DFT (PBEsol) predicts that Y2GaAl (space group #123) (remark: without LO-TO splitting) has a top zone-centre optical mode of 233 1/cm.

DFT (PBEsol) predicts that ZnAl2Se2S2 (space group #3) has a ΔEf of -0.9 eV per atom.

DFT-LDA predicts that In4AsP3 (space group #8) (remark: doubtful: the gap is so narrow that the bands may be crossed or inverted) has a calculated bandgap of 0.1 eV.

PET-OMat-S (machine-learned potential) gives Sc9Ni2Pd (space group #71) a volume per atom of 20 Å³/atom.

WC predicts that MgCd2HgO4 (space group #65) has an isotropic shear modulus μ (Hill approximation) of 41.13 GPa, a Hill Young's modulus EH of 112.6 GPa, a maximum phonon frequency at Γ (simulation cell) of 471.3 1/cm, a Poisson's ratio (Voigt–Reuss–Hill average) of 0.369, a speed of sound (longitudinal, polycrystalline) of 4.810 km/s and a transverse wave speed cT in a polycrystalline solid of 2.194 km/s.

MACE-MPA-0 (machine-learned potential) predicts that Gd2Co2Si5Ge (space group Amm2) has a bulk modulus of 126 GPa.

r2SCAN meta-GGA gives SrTe2 (space group #140) (in the CaTe2 lattice) a calculated bandgap of 0.5 eV.

r2SCAN meta-GGA gives Co8N (space group #225) ([001], [110] shear strain component = +3%) a minimum optical phonon frequency ω_min at the Γ point (imaginary modes negative) of 96.43 1/cm.

PET-OMat-S (machine-learned potential) gives GaAl2As2Sb (space group #119) (uniaxial strain ∥ [100]: +0.75%) an energy difference ΔE with respect to the unstrained lattice of 0.412 meV atom⁻¹ and a uniaxial stress (tension positive) of 0.665 GPa.

DFT (PBEsol) gives MgZn5S6 (space group Pmm2) (remark: without LO-TO splitting) a top zone-centre optical mode of 371 1/cm.

DFT (PBEsol) predicts that ZnCdSi2As4 (space group I-4) has a minimum optical phonon frequency ω_min at the Γ point (imaginary modes negative) of 56.52 1/cm.

PET-MAD-S 1.6 (machine-learned potential) gives CsRbGeBr3Cl (space group I4mm) a volume per atom of 37 Å³/atom.

GFN1-xTB (tight binding) gives B3 beryllium telluride ([110], [001] shear strain component = +0.75%) a minimum optical phonon frequency ω_min at the Γ point (imaginary modes negative) of 627.9 1/cm.

r2SCAN meta-GGA predicts that PdAg3 (space group I4/mmm) (remark: without LO-TO splitting) has a top zone-centre optical mode of 181 1/cm.

r2SCAN meta-GGA predicts that pentacopper silicide (space group #189) has a bulk resistivity × MFP, c direction of 7.345 10⁻¹⁶ Ω m².

HSE06 hybrid DFT gives AgNi2VS4 (space group #111) (remark: without LO-TO splitting) a top zone-centre optical mode of 451 1/cm.

HSE06 hybrid DFT predicts that K2GaAlO4 (space group #82) has a minimum optical phonon frequency ω_min at the Γ point (imaginary modes negative) of 94.43 1/cm.

r2SCAN+D3(BJ) gives Zr2SiAsTe2 (space group #115) (biaxial ε∥ = +2.25%, (001) plane) an out-of-plane strain normal to (001) of -2.656 %.

DFT (PBEsol) predicts that hcp cobalt (uniaxial strain ∥ [1-100]: -1%) has a unit-cell parameter a of 2.442 angstrom, a lattice parameter c of 3.973 angstrom, a ρ_calc of 9.471 g/cm3, an average nearest-neighbor distance ⟨dNN⟩ of 2.438 angstrom, a shortest Co–X distance (X in the first shell) of 2.438 angstrom and a first-shell Co bond distance (max.) of 2.468 angstrom. Experimentally, unstrained Co (hcp, P63/mmc) has a = 2.507, c = 4.072 Å (298 K). Experimentally, unstrained Co (α, hexagonal, P63/mmc) has a density of 8.9 g/cm³.

optB88-vdW predicts that D022 VPd3 (biaxial ε∥ = +1%, (001) plane) has a net magnetization of 0.2 μB/atom.

DFT (PBEsol) gives LaBiO2Cl2 (space group #99) (remark: without LO-TO splitting) a top zone-centre optical mode of 462 1/cm.

DFT (PBEsol) predicts that Mg2CdHgS3Se (space group #6) (remark: without LO-TO splitting) has a top zone-centre optical mode of 344 1/cm.

r2SCAN meta-GGA gives Mg2CdHg4S7 (space group R3m) (+1% biaxial strain in the (0001) plane) (remark: without LO-TO splitting) a top zone-centre optical mode of 376 1/cm.

HSE06 hybrid DFT gives LaCuGa2 (space group #166) a volume per atom of 21 Å³/atom.

GFN1-xTB (tight binding) gives In2PAs (space group #160) (+3% biaxial (0001) strain at constant perpendicular cell length) a minimum optical phonon frequency ω_min at the Γ point (imaginary modes negative) of 26.38 1/cm.

r2SCAN+D3(BJ) gives chromium silicon telluride (space group #148) (uniaxial strain ∥ [1-100]: +0.8%) a net magnetization of 0.6 μB/atom. Experimentally, unstrained CrSiTe3 (R-3) has a saturation moment per atom of 0.572 μB (single crystal, 2 K, SQUID magnetometry).

DFT (PBEsol) predicts that GeSnS4 (space group #82) has an elastic modulus C13 of 19.40 GPa, an elastic modulus C33 of 33.07 GPa, an elastic modulus C44 of 18.83 GPa, a Poisson's ratio (Voigt–Reuss–Hill average) of 0.249, a speed of sound (longitudinal, polycrystalline) of 2.959 km/s and a transverse wave speed cT in a polycrystalline solid of 1.710 km/s.

r2SCAN meta-GGA gives CaCu2SiS4 (space group I-42m) (-0.8% uniaxial strain along [100]) a static relative permittivity of 10.

RPA@r2SCAN gives LiHf2N3 (space group P-3m1) a ΔEf of -1.6 eV per atom.

DFT-LDA predicts that NiAs-type magnesium telluride (biaxial ε∥ = -1.5%, (11-20) plane) has a volume per atom of 25 Å³/atom. In experiments on unstrained MgTe (P63mc), the volume is 32.42 Å³/atom (diffraction).

MS1 gives LaMg4Ge3 (space group P4/mmm) a volume per atom of 22 Å³/atom.

r2SCAN meta-GGA predicts that Hf2ZnN (space group R-3m) (+1.2% biaxial strain in the (0001) plane) has an out-of-plane strain normal to (0001) of -0.978 %.